Simulation summary

r²SCAN predicts that CoPt4 [C2/m, no. 12] has a unit-cell edge length a of 8.675 Å, a b lattice parameter of 3.897 Å and a c lattice constant of 6.134 Å.
DFT-LDA predicts that the Al_{Ga} defect (14-fold site) in Rh2NiGa3 [P4/mmm, no. 123] (on 1 of 12 sublattice sites) (remark: doubtful: it includes the strain energy of another functional's geometry) has a ΔE_sub of -0.7 eV.
vdW-DF2 predicts that the LaRuSi2(010) surface [P2_1/m, no. 11] (film thickness 8.2 Å) (remark: doubtful: it includes the strain energy of another functional's geometry) has a surface energy of 1.0 J m-2.
r²SCAN gives the (100) surface of CaSnO3 [Pnma] (11.4 Å film) a surface energy of 1.5 J m-2.
r²SCAN predicts that the In_{Sn} defect in Au7Ag3Sn2 [P2/m, no. 10] (on 1 of 4 sublattice sites) has a unit-cell edge length a of 3.974 Å, a b lattice parameter of 4.099 Å, a c lattice constant of 14.71 Å, an average bond length at the dopant site (8 nearest neighbors) of 2.852 Å and a volumetric strain based on volume per atom of -0.301 %.
HSE predicts that the Zn_{Hg} defect in beta-mercuric sulfide (x_Zn = 6.25%) (remark: doubtful: differences from other cells or methods may come from unequal k-meshes, smearings or other settings) has a computed largest spacing between adjacent energy levels near the Fermi level of 0.520 eV and a computed ε(lowest unoccupied) − ε(highest occupied) of 0.520 eV. As measured, HgS (F-43m) has an optical gap of 0.54 eV (film, absorption edge from transmission and reflection).
GGA-PBEsol gives a neutral Ni vacancy (site 2 of 5) in Ni14GaAl [P4/mmm] (32-atom cell) a mean density of states in a window of roughly ±0.4 eV centred on EF of 1.306 states/eV per atom, a spin polarisation of the electronic states near the Fermi level of -39.16 %, a cell spin magnetic moment of 11.25 μ_B and a largest local spin magnetic moment μ_spin of 0.569 μ_B.
GGA-PBEsol predicts that the neutral B_{i} defect in Ag5Al3 [P-4m2, no. 115] (32-atom supercell, Ag-rich conditions) has an E_form of 2.6 eV.
EAM (force field) gives Ta3W2Mo3 [Immm] a Hill-averaged shear modulus GH of 102.7 GPa, a modulus of elasticity (Hill average) of 269.1 GPa, a polycrystalline Poisson's ratio ν (Hill average) of 0.310, a speed of sound (longitudinal, polycrystalline) of 4.978 km s⁻¹, a polycrystalline transverse sound velocity of 2.610 km s⁻¹ and a Debye temperature (elastic) of 341.4 K.
r²SCAN predicts that the neutral V_{Cd} defect (site 1 of 2) in Cd2Hg2Zn3Te7 [Cm, no. 8] (simulation box of 42 atoms) has a computed largest spacing between adjacent energy levels near the Fermi level of 0.481 eV and a computed ε(lowest unoccupied) − ε(highest occupied) of 0.000 eV.
r2SCAN+SOC gives the Hf5N4(001) surface [I4/m, no. 87] (film thickness 9.1 Å) an electron work function of 2.8 eV.
MACE-MPA-0 (machine-learned potential) predicts that SrLiBiTe3 [P2_1/m, no. 11] has a Debye temperature (elastic) of 168.1 K.
r2SCAN+rVV10 predicts that the Ni2PtF8(001) surface [C2/m, no. 12] (film thickness 12.5 Å) (remark: not the ground state) has a magnetic moment per atom of 0.4 μB per atom.
GGA-PBEsol gives the UPt(11-20) surface [R-3m, no. 166] (film thickness 4.3 Å) an electron work function of 4.0 eV.
BEEF-vdW gives the Al_{In} defect (4-fold site) in Au2CuIn2Sn [P-4m2, no. 115] (on 1 of 8 sublattice sites) a mean density of states in a window of roughly ±0.4 eV centred on EF of 0.369 states/eV per atom.
LAK predicts that ScSn2Ge [Cmcm] has a mean density of states in a window of roughly ±0.4 eV centred on EF of 0.344 states/eV per atom.
GGA-PBEsol gives N substituting for O in MgAc2NiO6 [Fm-3m] (1 in 24) a cell spin magnetic moment of 1 μ_B and a largest local spin magnetic moment μ_spin of 0.508 μ_B.
r²SCAN predicts that Nb4W2RuCu [R-3m, no. 166] has a mean density of states in a window of roughly ±0.4 eV centred on EF of 0.554 states/eV per atom.
HISS gives the NaLi2LaP2(11-20) surface [P-3m1, no. 164] (film thickness 10.7 Å) a valence band maximum below the vacuum level of 4.3 eV.
r²SCAN gives the (100) surface of MnFeAl [P4/nmm] (7.0 Å film) a magnetic moment per atom of 2.1 μB per atom.
r²SCAN predicts that the Au4Cu(100) surface [I4/m, no. 87] (film thickness 9.6 Å) (remark: doubtful: it includes the strain energy of another functional's geometry) has a surface energy of 1.2 J m-2. Measurements on Cu0.2Au0.8 (alloy) find a mean surface energy of 1.14 J/m² (1123 K).
SCAN+rVV10 predicts that Sb2TeSeBr2 [Pm, no. 6] has an energy relative to the composition-weighted average of SbTeBr and SbSeBr in their P3m1 forms of 4.383 meV/atom.
GGA-PBEsol gives the (010) surface of SrZn2Al5 [Immm] (11.0 Å film) a computed bandgap of 0.0 eV.
BLYP gives Ru2Al3 [I4/mmm, no. 139] a cell volume per atom of 15 Å³/atom.